First-principles data

monoclinic HfZrVS6 (space group #8), spin polarisation off / r²SCAN+D3(BJ) / volume per atom: 20.7 Å3/atom
SrMnP (space group P4/nmm), at 4.5 GPa / LDA / volume per atom: 18.9 Å3/atom
monoclinic BiSbSe3 (space group #9) / revTPSS / volume per atom: 27.5 Å3/atom
cubic FeNbF6 (space group #225) / r²SCAN / volume per atom: 16.0 Å3/atom; vs experiment: FeNbF6 (R-3): volume 14.85 Å³/atom (diffraction)
Cd2Hg2SeTe3 (space group Cm) / Stillinger-Weber (force field) / volume per atom: 32.3 Å3/atom
tetragonal SnGe4SeTe4 (space group #139) / PET-MAD-S 1.6 (machine-learned potential) / volume per atom: 26.9 Å3/atom
hexagonal In2SnC (space group #194) / LDA / volume per atom: 19.0 Å3/atom
Sc4SbS2 (space group Cmcm), -4.5% biaxial strain in the (001) plane / HISS / volume per atom: 19.2 Å3/atom
tetragonal K3TaSe4 (space group #121) / PET-OMAD-S (machine-learned potential) / volume per atom: 40.3 Å3/atom
triclinic C4H4Cl2 (space group #2), under 4.5 GPa pressure / HSE06+D3 / volume per atom: 10.7 Å3/atom
rhombohedral MgHg4S3Se2 (space group #160) / HSE / volume per atom: 26.6 Å3/atom
tetragonal V7Si (space group #139) / LDA / volume per atom: 12.5 Å3/atom
B20 cobalt monosilicide (space group #198), biaxial ε∥ = +1.5%, (110) plane / GGA-PBEsol / volume per atom: 10.7 Å3/atom
trigonal Ti2Ta2SSe7 (space group #156) / rev-vdW-DF2 / volume per atom: 21.3 Å3/atom
Cs4Ca4AsPSb2 (space group Fmm2) / r²SCAN / volume per atom: 39.9 Å3/atom
tetragonal Co4Ga (space group #87), biaxial ε∥ = -2.4%, (001) plane / LDA / volume per atom: 10.2 Å3/atom
rhombohedral KGdTe2 (space group #166) / vdW-DF-cx+U / volume per atom: 35.3 Å3/atom; vs experiment: volume 35.66 Å³/atom (diffraction)
monoclinic Y2Mg3Si2 (space group #12) / GGA-PBEsol / volume per atom: 21.5 Å3/atom
hexagonal TaNiGe (space group #189) / OFR2 / volume per atom: 13.9 Å3/atom
rhombohedral GdCuF6 (space group #166) / r²SCAN / volume per atom: 11.2 Å3/atom
Ag2CuAu9 (space group C2/m), -0.75% biaxial strain in the (100) plane / SevenNet-0 (machine-learned potential) / volume per atom: 17.6 Å3/atom
YAu (space group Cmcm) / optB88-vdW / volume per atom: 23.9 Å3/atom; vs experiment: YAu (Pm-3m): volume 22.54 Å³/atom (diffraction)
Cs6AgAuS2 (space group P-6m2) / r²SCAN / volume per atom: 52.8 Å3/atom
orthorhombic Mg2MnSe3 (space group #44), ferromagnetic alignment / GGA-PBEsol / volume per atom: 25.5 Å3/atom